Simulation summary

Within PBE0, B substituting for Zn (next to 1 S and 3 Te) in Zn4SSeTe2 (P3m1) (1 in 16) (remark: doubtful) is found to have a net spin magnetization integrated over the cell of 0.000 μB and a maximum local spin moment of 0.000 μB.
In the lab, bulk Ni3S2 (R32) shows a band gap of 0 eV (a metal, no gap). The (10-11) surface of Ni3S2 (R32) (12.2 Å film) was studied in DFT-r2SCAN, where its theoretical energy band gap equals 0.00 eV.
A sheet of Bi2InSbTe6 (Cm) (2 layers) was studied in PBE+D3(BJ) (remark: doubtful), where its electron affinity equals 4.46 eV.
Experimentally, Pd (Fm-3m) has a work function of 4.98 eV (average value). Within DFT-r2SCAN, a (0001) slab of hexagonal close-packed Pd (11.4 Å thick) is found to have a work function Φ of 5.29 eV.
Hf1 Mo1 N2 (P-6m2, #187) was studied in DFT-PBEsol, where its average DOS within approximately ±0.4 eV of the Fermi level equals 0.539 states/eV per atom.
Mo1 S3 (P4/ncc, #130) was studied in rev-vdW-DF2, where its cell volume per atom equals 23.7 Å³ per atom.
Within DFT-PBE, As4 Na4 Sb1 V1 (I222, #23) is found to have a formation enthalpy of -0.34 eV/atom.
Within DFT (LDA), a neutral N interstitial in LiMg2Ga (Fm-3m) (32-atom cell, from the pure elements) is found to have a defect formation energy of -1.31 eV.
CsCl-type MgLi was studied in DFT-PBE (remark: doubtful: it includes the strain energy of another functional's geometry), where its formation enthalpy equals -0.07 eV/atom.
Within DFT-PBEsol, the neutral H interstitial (H_i) in Ca1 Mo2 O8 Pb1 (I-4, #82) (24-atom supercell) is found to have a net spin magnetization integrated over the cell of 1 μB and a maximum local spin moment of 0.366 μB.
Within SevenNet-l3i5 (machine-learned potential), S at the Se position (S_Se) in As1 Na3 Se3 (P213, #198) (site fraction 1/12) is found to have a substitution energy E_sub of -0.11 eV.
The (110) surface of Ti2HfCN2 (I4/mmm) (6.6 Å film) was studied in DFT-PBEsol, where its specific surface energy equals 1.43 J/m2.
Experimentally, the (110) surface of Cu (Fm-3m) has a work function of 4.7 eV (fcc, (110) face). The (110) surface of Cu (Fm-3m) (5.0 Å film) was studied in DFT-PBE, where its work function Φ equals 4.46 eV.
An isolated sheet of Mo1 Nb1 S4 (Cm, #8) (1L) was studied in DFT-r2SCAN, where its average DOS within approximately ±0.2 eV of the Fermi level equals 0.449 states/eV per atom.
Within DFT-PBEsol, Y3LuNi4Sb4 (P-43m) is found to have a bulk modulus B of 103 GPa.
ordered Hf0.5Ti0.5N (P4/mmm, #123) was studied in DFT (LDA), where its average DOS within approximately ±0.2 eV of the Fermi level equals 0.381 states/eV per atom and its mean carrier speed at the Fermi energy equals 7.805 10⁵ m/s.
The (010) surface of Si3Ge (Cc) (13.4 Å film, hydrogen-capped) was studied in DFT-PBEsol (remark: doubtful), where its work function Φ equals 4.14 eV.
Within r²SCAN+rVV10, an isolated sheet of Hf1 S1 Se1 (P21/m, #11) (number of layers: 2) is found to have an electron affinity of 5.11 eV.
Within DFT-HSE06, a (11-20) slab of ordered AlP0.5Sb0.5 (R3m, #160) (10.3 Å thick) is found to have an electron affinity of 4.41 eV.
Within vdW-DF, Mo1 Re1 Se8 W2 (Pmm2, #25) is found to have an average DOS within approximately ±0.4 eV of the Fermi level of 0.233 states/eV per atom.
A (1 1 0) slab of In1 N2 Y1 (P4/mmm, #123) (4.8 Å thick) was studied in DFT-PBEsol, where its specific surface energy equals 0.91 J/m2.
Within SevenNet-l3i5 (machine-learned potential), a neutral N interstitial (N_i) in ordered Ga0.5Al0.5N (R-3m, #166) (32-atom simulation cell, with respect to the elemental phases) is found to have a defect formation energy of 2.31 eV.
A neutral B vacancy defect (Vac_B) in a sheet of B1 N1 (32-atom simulation cell, biaxially strained in-plane by +1.6%) was studied in DFT-PBEsol, where its electron affinity equals 5.87 eV.
Within DFT-r2SCAN, the neutral B interstitial (B_i) in Br3 Zr1 (P63/mcm, #193) (24-atom supercell) is found to have an average DOS within approximately ±0.4 eV of the Fermi level of 0.192 states/eV per atom.
A (11-20) slab of ordered CdS0.5Se0.5 (P3m1, #156) (4.2 Å thick) was studied in HSE06@PBE, where its E_vac − E_VBM equals 6.66 eV.
Ba1 Co1 Mn1 O5 Sr1 (Pmmm, #47) was studied in DFT-r2SCAN, where its theoretical energy band gap equals 0.00 eV.
In experiments on Sn1 Te1 (Fm-3m), the electron affinity is 4.2 eV (8e+20 carriers per cm³, from Al-Al2O3-Sn1 Te1 junction, tunnelling). Within rev-vdW-DF2, an isolated sheet of Sn1 Te1 (R-3m, #166) (number of layers: 2) is found to have an electron affinity of 4.25 eV.
Measurements on bulk AlP (F-43m) find a smallest direct gap of 3.56 eV (300 K). Within r²SCAN0, the (110) surface of zinc-blende AlP (F-43m) (7.7 Å film) is found to have a theoretical lowest direct band-gap energy E_dir of 3.382 eV.
Within DFT-r2SCAN, Ta at the Zr position (Ta_Zr) in ordered Ba0.5Sr0.5ZrO3 (I-42m, #121) (site fraction 1/8) is found to have a substitution energy E_sub of 2.48 eV.
Within DFT (LDA), a (1 1 0) slab of Al1 B2 Re2 (Cmmm, #65) (8.8 Å thick) (remark: doubtful: it includes the strain energy of another functional's geometry) is found to have a specific surface energy of 3.22 J/m2.
When Al1 Ga1 O3 (alloy, R-3c) is measured, the band gap is 6.45 eV (film, XPS energy-loss onset). A (11-20) slab of Al1 Ga1 O3 (R3c, #161) (9.8 Å thick) was studied in HSE06@PBE, where its theoretical energy band gap equals 3.98 eV.
Within DFT-PBEsol, Sb at the Ge position (Sb_Ge) (site 3 of 4) in ordered PtGe0.5Si0.5 (Pm, #6) (25% Sb doping) is found to have an average DOS within approximately ±0.4 eV of the Fermi level of 0.301 states/eV per atom.